DFT results

According to DFT (PBEsol), hexagonal sodium antimonide has a V/N of 29.0 Å^3/atom. Measurements on it find a volume of 29.48 Å³/atom (diffraction).